GGA-PBE run on OsB (#194) finished: heat of formation = 0.10 eV/atom
r²SCAN run on tetragonal Ba2YTaO6 finished: hole self-trapping energy = 0.50 eV, depth of the hole polaron level = 1.80 eV
r²SCAN run on CeOs2Si2 (I4/mmm) finished: mean atomic volume = 17.2 Å^3/atom
r²SCAN run on Ba2RhAg (#38) finished: crystal density = 6.36 g/cc, cohesive energy per atom = 3.30 eV/atom, electronic DOS g(E_F) = 0.177 per eV per atom
r²SCAN run on Ba3Gd2Y2O9 (#146) finished: magnetic moment per atom = 0.00 Bohr magnetons per atom
PET-OMat, on slabs that it relaxed and DFT didn't run on NaTa(BO3)2 (#148) finished: average surface energy of the equilibrium crystal shape from slabs relaxed only with a machine-learning potential = 0.57 J/m2, Wulff area fraction of the predominant crystal form, from slabs optimized solely with a machine-learned interatomic potential = 53 %, flatness of the Wulff construction from ML-relaxed slabs without DFT relaxation = 2.74, elongation of the equilibrium crystal shape from slabs relaxed only with a machine-learning interatomic potential = 1, Wulff shape sphericity from slabs relaxed only with a machine-learned potential = 0.77
the study of a defect in HSE06 (on r2SCAN's structures) run on YAgTe2 (#156), H_i finished: donor level below the CBM (HSE06) = 1.10 eV, acceptor transition level of the defect above the valence band maximum (HSE06) = 0.68 eV, deepest defect transition level measured from the nearer of the VBM and CBM (HSE06) = 0.68 eV
r²SCAN run on ZnAl2S4 (Pmm2) finished: mean atomic volume = 21.0 Å^3/atom [experiment: ZnAl2S4 (Fd-3m): volume 17.88 Å³/atom (diffraction)]
r²SCAN run on Mg2HfB4 (R-3m) finished: mean atomic volume = 11.5 Å^3/atom
r²SCAN run on GdNiAs (P-6m2) finished: crystal density = 8.64 g/cc, energy above the convex hull of competing phases = 31 meV per atom, cohesive energy per atom = 4.98 eV/atom, electronic DOS g(E_F) = 0.35 per eV per atom
HSE run on CdInBr3 (#62) finished: mean atomic volume = 32.2 Å^3/atom
r2SCAN+rVV10 run on Hf(HPO3)2 (#147) finished: heat of formation = -2.36 eV/atom
r²SCAN run on RbAlMo2O8 (P-3) finished: crystal density = 3.63 g/cc, energy above the convex hull of competing phases = -20 meV per atom, cohesive energy per atom = 5.64 eV/atom
an independent-particle absorption spectrum (r2SCAN, shifted to G0W0's gap) run on C11H9O10 (#147), gap: G0W0, wavelength: 589, thickness: 500 finished: theoretical optical absorption edge minus bandgap = 1.46 eV, RI at 589 nm = 1.45, birefringence at 589 nm = 0.051
VASP (PBEsol) run on CuGaS2 with 40% CuAlS2, doped with 10^17.2 cm⁻³ K, grown at 850 °C with anion share 1 and copper share 1 finished: common logarithm of the compensating charge per cubic centimetre = 17.15, dopant supersaturation = 0.827 eV
HSE run on SrSnS2 (#14) finished: theoretical energy band gap = 1.85 eV
HSE run on Ag3Bi5Br12 (#146) finished: theoretical E_g^dir = 2.26 eV
VASP (LDA) run on ballistically displaced Tl in GaAs subjected to −2% strain finished: threshold energy for atomic displacement = 13.1 eV, incident-electron energy threshold for knock-on damage = 718 keV, barrier height for the return path = 0.393 eV, pair relaxation volume ΔV_rel = -6.62 Å^3
PET-MAD, on structures that it relaxed and DFT didn't run on (110)-oriented ThIrGe2 surface (#63) (remark: on (110), nearest to Ge and Th) finished: CH4 dissociation final-state energy E_FS (adjacent fragments, ML potential energies and geometries) = -0.13 eV
r²SCAN run on KNdCuO3 (#12) finished: mean atomic volume = 15.0 Å^3/atom
GGA-PBE run on LaNb3Mo (#129), spin polarization neglected finished: crystal density = 8.26 g/cc, cohesive energy per atom = 6.23 eV/atom, electronic DOS g(E_F) = 1.25 per eV per atom
r2SCAN+rVV10 run on Na3YBr6 (Fddd) finished: mean atomic volume = 30.1 Å^3/atom
HSE run on Ba2CeAg2S5 (C2/m) finished: theoretical energy band gap = 1.42 eV
r²SCAN run on AcCuAlSi2 (#107) finished: heat of formation = -0.40 eV/atom